{"compound": "GeSi7C8", "space_group": "P3m1", "method": "DFT (LDA)", "heat of formation [eV atom⁻¹]": -0.2}
{"compound": "Lu₂MgO₄", "space_group": "I4/mmm, No. 139", "method": "rSCAN", "remark": "doubtful: it includes the strain energy of another functional's geometry", "heat of formation [eV atom⁻¹]": -3.4}
{"compound": "HfSnO4", "space_group": "R-3m", "method": "LAK", "remark": "doubtful: it includes the strain energy of another functional's geometry", "heat of formation [eV atom⁻¹]": -2.8}
{"compound": "Ag₂I₃", "space_group": "R3̄c, No. 167", "method": "DFT-r2SCAN", "remark": "doubtful: it includes the strain energy of another functional's geometry", "heat of formation [eV atom⁻¹]": -0.3}
{"compound": "PbBa₃F₈", "space_group": "Pm3̄m, No. 221", "method": "BLYP", "heat of formation [eV atom⁻¹]": -3.6}
{"compound": "SnTiS₂Se₂", "space_group": "Pm, No. 6", "method": "SCAN", "remark": "doubtful: it includes the strain energy of another functional's geometry", "heat of formation [eV atom⁻¹]": -0.8}
{"compound": "Ti₂S₃Se", "space_group": "P3m1, No. 156", "method": "PET-OMAD-S (machine-learned potential)", "remark": "doubtful: it includes the strain energy of another functional's geometry", "heat of formation [eV atom⁻¹]": -1.2}
{"compound": "6H-SiC", "system": "input structure: variant 2 in space group P63mc", "method": "PBE+D3(BJ)", "heat of formation [eV atom⁻¹]": -0.3, "observed": "formation enthalpy = -65.2 kJ/mol (6H, 298 K)"}
{"compound": "AgCuIn2Se4", "space_group": "Aem2", "method": "PET-OMat-S (machine-learned potential)", "heat of formation [eV atom⁻¹]": -0.4}
{"compound": "infinite-layer FeSrO₂", "method": "DFT-PBE", "heat of formation [eV atom⁻¹]": -1.9}
{"compound": "MnSnTa2O8", "space_group": "C2/m", "system": "spins ferromagnetic", "method": "DFT-PBEsol", "heat of formation [eV atom⁻¹]": -2.2}
{"compound": "SnBiVTe4", "space_group": "R3m", "method": "rev-vdW-DF2", "heat of formation [eV atom⁻¹]": -0.2}
{"compound": "ZnO", "space_group": "P6₃/mmc, No. 194", "method": "SCAN", "remark": "doubtful: it includes the strain energy of another functional's geometry", "heat of formation [eV atom⁻¹]": -1.4, "observed": "ZnO (zincite, P63mc): formation enthalpy = -348 kJ/mol (298 K)"}
{"compound": "ZrCl", "space_group": "P63mc", "method": "PBE+D3(BJ)", "heat of formation [eV atom⁻¹]": -0.9, "observed": "ZrCl (R-3m): formation enthalpy = -63 kcal/mol (single crystal, 298.15 K)"}
{"compound": "AgLi₂F₃", "space_group": "C2/m, No. 12", "method": "SevenNet-0+D3(BJ) (machine-learned potential)", "heat of formation [eV atom⁻¹]": -2.2}
{"compound": "GeBi₂Te₄", "space_group": "R3m, No. 160", "method": "optB88-vdW", "heat of formation [eV atom⁻¹]": -0.2, "observed": "GeBi2Te4 (R-3m): formation enthalpy = -149.8 kJ/mol (powder, 298 K, EMF of concentration cells)"}
{"compound": "NiVGe₂Si₂", "space_group": "F222, No. 22", "method": "DFT (LDA)", "heat of formation [eV atom⁻¹]": -0.1}
{"compound": "CSi₅", "space_group": "P3m1, No. 156", "method": "DFT (LDA)", "heat of formation [eV atom⁻¹]": 0.3}
{"compound": "Nb₂CaPbO₆", "space_group": "P4/mmm, No. 123", "method": "DFT-PBE", "remark": "doubtful: it includes the strain energy of another functional's geometry", "heat of formation [eV atom⁻¹]": -2.3}
{"compound": "Ti₃TaSi₄", "space_group": "Pmmm, No. 47", "method": "WC", "remark": "doubtful: it includes the strain energy of another functional's geometry", "heat of formation [eV atom⁻¹]": -0.5}
{"compound": "GeHf₅N₈", "space_group": "Pm, No. 6", "method": "DFT-r2SCAN", "heat of formation [eV atom⁻¹]": -1.4}
{"compound": "Zn₂AsBr", "space_group": "R3̄m, No. 166", "method": "rSCAN", "remark": "doubtful: it includes the strain energy of another functional's geometry", "heat of formation [eV atom⁻¹]": -0.3}
{"compound": "TaCrN2", "space_group": "P-6", "method": "DFT-PBEsol", "remark": "doubtful: it includes the strain energy of another functional's geometry", "heat of formation [eV atom⁻¹]": -1.0}
{"compound": "Ru2ClBr5", "space_group": "Amm2", "method": "DFT-PBE", "remark": "doubtful: it includes the strain energy of another functional's geometry", "heat of formation [eV atom⁻¹]": -0.4}
{"compound": "Hf2Si3C4Ge", "space_group": "R3m", "method": "rev-vdW-DF2", "heat of formation [eV atom⁻¹]": -0.1}
{"compound": "TiIrNi2Si8", "space_group": "Cmmm", "method": "PET-OMat-S (machine-learned potential)", "heat of formation [eV atom⁻¹]": -0.3}
{"compound": "MoRe₂O₉", "space_group": "Cmmm, No. 65", "method": "LAK", "remark": "doubtful: it includes the strain energy of another functional's geometry", "heat of formation [eV atom⁻¹]": -1.8}
{"compound": "MnS2", "space_group": "Fd-3m", "method": "DFT-r2SCAN", "remark": "doubtful: it includes the strain energy of another functional's geometry", "heat of formation [eV atom⁻¹]": -0.8, "observed": "MnS2 (Pa-3): formation enthalpy = -223.9 kJ/mol (298 K)"}
{"compound": "AlGaAs₂", "space_group": "Pmn2₁, No. 31", "method": "DFT (LDA)", "heat of formation [eV atom⁻¹]": -0.4}
{"compound": "CoRuB₂", "space_group": "I4̄m2, No. 119", "method": "DFT-PBEsol", "heat of formation [eV atom⁻¹]": -0.3}
{"compound": "AlIn₄Sb₅", "space_group": "R3m, No. 160", "method": "WC", "remark": "doubtful: it includes the strain energy of another functional's geometry", "heat of formation [eV atom⁻¹]": -0.1}
{"compound": "HgMg₅", "space_group": "P2/m, No. 10", "method": "DFT-PBEsol", "heat of formation [eV atom⁻¹]": -0.1}